Computed values

At the PBEsol+D3(BJ)-ATM level, KBaHfBiO6 in F-43m (at 12 GPa) shows an electron effective mass m* of 0.36 m0.
According to r2SCAN, InN2Sc in P3m1 (remark: doubtful: it includes the strain energy of another functional's geometry) has a formation energy of -1.03 eV atom⁻¹.
According to PBEsol, GeO8Si2Ti in P-1 (at 12 GPa) has a volume per atom of 8.5 Å^3/atom.
According to PBEsol, Al2AsP in R3m (-0.5% biaxial strain in the (0001) plane) has a static dielectric constant κ of 11.0.
According to GFN1-xTB (tight binding), Ge4Si5Sn in R3m (-0.8% biaxial strain in the (0001) plane) has a volume per atom of 23.5 Å^3/atom.
According to r2SCAN, Mo2N4WZr in P2/m has a density of electronic states g(E) within roughly 0.2 eV on either side of the Fermi level of 0.445 states/eV per atom.
At the PBE level, cubic SiSr2 in Fm-3m shows a calculated band gap of 0.34 eV.
At the MS2 level, SiGe3O8 in Immm shows a volume per atom of 9.1 Å^3/atom.
According to LAK, NiSi in Fm-3m has a calculated band gap of 0.00 eV. Measurements on NiSi (Pnma) find a band gap of 0 eV (a metal, no gap).
According to PBEsol, SnTi6Zn in P-6m2 (remark: without LO-TO splitting) has a maximum zone-center phonon frequency (no LO-TO splitting) of 281 cm⁻¹.
At the rev-vdW-DF2 level, HfN2Zr in P4/mmm (+1% uniaxial strain along [100]) shows a density of electronic states g(E) within roughly 0.2 eV on either side of the Fermi level of 0.311 states/eV per atom, a mean magnitude of the group velocity on the Fermi surface of 10.05 10⁵ m/s, a strain energy Es of 1.265 meV per atom and a uniaxial tensile stress (negative in compression) of 3.378 GPa.
At the PBE+U level, cubic BaO3Ti in Pm-3m (+0.75% shear strain between [110] and [001]) shows a strain energy Es of 0.274 meV per atom and a shear stress of 0.876 GPa.
According to PBEsol, an ultrathin sheet of CdI2 (+0.75% biaxial strain in its plane) has a strain energy Es of 0.644 meV per atom and a mean in-plane stress (σxx + σyy)/2 (negative in compression) of 0.265 N/m.
According to SevenNet-0 (machine-learned potential), CrO4Ta in Cmcm has an incompressibility of 89 GPa. As measured, CrO4Ta (alloy, P42/mnm) has a bulk modulus of 181 GPa.
At the PET-MAD-S 1.6 (machine-learned potential) level, Ga3InSb4 in Pm (remark: without LO-TO splitting) shows a maximum zone-center phonon frequency (no LO-TO splitting) of 214 cm⁻¹.
At the PBE level, Co2FeMnNi2Pt2 in P4/mmm (+1.2% biaxial strain in the (001) plane) shows a relative change in the (001) interplanar spacing of -1.597 %.
According to PBE, Hf2O7Y2 pyrochlore has a calculated band gap of 3.18 eV.
According to PBEsol, rock salt CsI (+3% biaxial strain in the (001) plane) has a density of 3.664 g/cm^3, a ⟨dNN⟩ of 3.799 Å, a minimum distance from Cs to its nearest neighbors of 3.799 Å, a longest Cs–neighbour distance in the first coordination sphere of 3.937 Å and a relative change in the (001) interplanar spacing of -0.612 %. Experimentally, unstrained CsI (cubic, Pm-3m) has a density of 4.51 g/cm³ (298 K).
At the PET-MAD-S 1.6+D3(BJ) (machine-learned potential) level, cubic perovskite KNbO3 (+1% biaxial strain in the (001) plane) shows a strain energy Es of 2.985 meV per atom and an average in-plane normal stress (+ tensile, − compressive) of 3.720 GPa.
According to PBEsol, LiNbO6SrZr in F-43m has a volume per atom of 13.1 Å^3/atom.
At the PBE+D3 level, Al4As3Sb in P3m1 shows a hole effective mass (harmonic mean over directions) of 0.262 m0.
At the PBE+D3 level, kesterite-type Cu2S4SnZn shows a volume per atom of 19.8 Å^3/atom. In experiments on it, the volume is 20.02 Å³/atom (293 K, diffraction).
At the PBEsol level, Cd3Zn2S3Se2 in R3m shows an electron effective mass m* of 0.10 m0.
According to LDA, CoMnP in Pnma has a volume per atom of 10.4 Å^3/atom. When CoMnP (Pnma) is measured, the volume is 11.68 Å³/atom (diffraction).